ordered ZnSe0.5Te0.5 (space group P3m1, trigonal), [0001] axis strained uniaxially by -1.2% by GLLB-SC => hole mass (harmonic mean over directions) 0.295 m_e
BAlAsSb (space group R3m, rhombohedral) by PBE+D3 => electron effective mass 0.33 electron masses
ordered GaTe0.5Se0.5 (space group P-3m1, trigonal), [1-100] axis strained uniaxially by -1.5% by DFT-LDA => theoretical smallest direct gap 0.304 eV; vs experiment: GaTe0.5Se0.5 (alloy, monoclinic, C2/m): band gap = 1.8 eV (nanostructure, photoluminescence)
LuMnHg2 (space group P4/mmm, tetragonal), (100) in-plane biaxial strain of +1% by DFT (PBEsol) => volume 20 Å³ per atom
HfNbN2 (space group P-6m2, hexagonal) by DFT (PBEsol) => density of states within about 0.2 eV of the Fermi level 0.411 states/eV per atom, mean Fermi velocity 3.602 10⁵ m/s
Cu3TeS3Cl (space group R3m, rhombohedral), (10-10) in-plane biaxial strain of -1.6% by CHGNet 0.3.0 (machine-learned potential) => volume 20 Å³ per atom; vs experiment: unstrained Cu3TeS3Cl (R3m): volume = 20.34 Å³/atom (293 K, diffraction)
Na (sodium) (space group Fm-3m, cubic) by MACE-MPA-0 (machine-learned potential) => energy relative to the bcc structure -1.69 meV/atom
Bi3Te2S (space group P-3m1, trigonal) by DFT-LDA => theoretical band gap 0.0 eV
ZrTi6N7 (space group R-3m, rhombohedral), under 5 GPa pressure by DFT (PBE) => volume 10 Å³ per atom
Sc2InN3 (space group P-3m1) by HSEsol => theoretical smallest direct gap 3.290 eV
chalcopyrite zinc tin arsenide by revPBE => volume 28 Å³ per atom; vs experiment: volume = 25.04 Å³/atom (diffraction)
CaCdCo4O8 (space group F-43m, cubic), (001) in-plane biaxial strain of -1% by SevenNet-0 (machine-learned potential) => energy relative to the unstrained cell 0.284 meV/atom, mean in-plane stress, positive in tension -0.418 GPa